First-principles data

r2SCANh run on inyoite (CaB3O3(OH)5·4H2O) finished: calculated band-gap energy = 6.58 eV
DD-r2SCANH with spin-orbit coupling run on Ag3VO4 in C2/c, on the r2SCAN structure finished: calculated band-gap energy = 2.42 eV
PBE+D3 run on Sr2YTaO6 in P21/c finished: calculated band-gap energy = 3.94 eV; vs experimental value: optical gap = 4.7 eV (at room temperature, from the onset of optical absorption)
G0W0@r2SCAN run on rock-salt BaTe in Fm-3m, on the r2SCAN+rVV10 structure finished: calculated band-gap energy = 3.03 eV
AM05 run on orthorhombic AlO(OH) in Pmn21, no. 31 finished: calculated band-gap energy = 6.07 eV
r2SCANh run on orthorhombic Tl3PS4 in Pnma, no. 62, geometry optimized at the r²SCAN+rVV10 level finished: calculated band-gap energy = 2.74 eV; vs experimental value: band gap = 2.2 eV (from P K emission and absorption edges, error 0.3 eV, X-ray emission and absorption)
RPBE run on Rb3Sb2Br9 in P-3m1 finished: calculated band-gap energy = 2.21 eV; vs experimental value: optical gap = 2.48 eV
vdW-DF-cx run on 1T-PtS2 finished: calculated band-gap energy = 0.07 eV; vs experimental value: band gap = 0.95 eV